formula	symmetry	case	method	remark	result	expt.
CaCl6Mg2	No. 12	-	r2SCAN+D3(BJ)	-	mean atomic volume 23.7 Å^3/atom	-
ordered In0.5Ga0.5N	No. 156	neutral V_{Ga} (site 1 of 3), 36-atom host supercell	PBEsol	doubtful: the moment doesn't fit the electron count, so bands are partly filled on this k-mesh	total spin moment m_s of the cell 2.846 μB; maximum site-projected spin moment 0.496 μB	-
beta-GaLiO2	-	(100) facet, slab thickness = 10.8 Å	HSE06	-	calculated band-gap energy 3.58 eV	GaLiO2 (Pna21): optical gap = 5.6 eV (at an unstated temperature, on a sample made by ion exchange)
LaNb2O8Sc	No. 82	-	rSCAN	-	mean atomic volume 12.4 Å^3/atom	-
Fe3Ge	-	thin (111)-oriented layer, ca. 8 Å thick, outermost iron exchanged for nickel	PBE	-	vacuum work function 4.72 eV	-
MnV	No. 221	(110) facet, slab thickness = 10.2 Å	PBE	doubtful	E_surf 3.14 J/m²	-
ordered Sc0.5In0.25Al0.25N	No. 8	neutral Al_{Sc} (site 1 of 2), pure-element reservoirs, 32-atom supercell	SevenNet-l3i5 (machine-learned potential)	-	formation enthalpy 1.92 eV	-
FeGa	No. 221	(110) facet, slab thickness = 6.1 Å	LDA	-	calculated band-gap energy 0.00 eV	-
ordered Ta0.5Nb0.5B	No. 38	(010) facet, slab thickness = 9.8 Å	PBEsol	-	density of electronic states g(E) within roughly 0.2 eV on either side of the Fermi level 0.506 states/eV per atom	-
Ga6P2As3Sb	Cm	-	r2SCAN	-	Ga–neighbour distance averaged over the 4 closest atoms 2.458 Å	-
CTa	No. 216	(110) facet, slab thickness = 8.5 Å	r2SCAN	-	average nearest-neighbor distance 2.034 Å; separation of the film's two opposite outermost atomic planes 6.893 Å; minimum atomic pair distance r_min 2.005 Å	-
ordered Sn0.125Si0.875	No. 115	Ga_{Si} (site 2 of 4), site fraction 1/28	PBEsol	-	calculated energy separation between the highest filled and lowest empty states 0.000 eV	-
ordered W0.5Mo0.5N	No. 156	-	LDA	-	density of electronic states g(E) within roughly 0.4 eV on either side of the Fermi level 0.414 states/eV per atom	-
Al4As3Ga2P2Sb	No. 1	-	r2SCAN	doubtful	electron band mass 0.34 m_e	-
Cl6CoIr	-	In_{Ir} in a sheet, site fraction 1/4	PBE	-	unit cell dimension a 6.028 Å; out-of-plane distance between the outermost atoms 2.763 Å; mean dopant–neighbour distance over the 6 closest atoms 2.545 Å; per-atom area change ΔA/A_0 2.203 %	-
H3La4N3	No. 10	-	PET-MAD-S 1.6 (machine-learned potential)	-	G_VRH 32.10 GPa; Hill-averaged Young's modulus 84.12 GPa; maximum phonon frequency at Γ (simulation cell) 957.4 cm^-1	-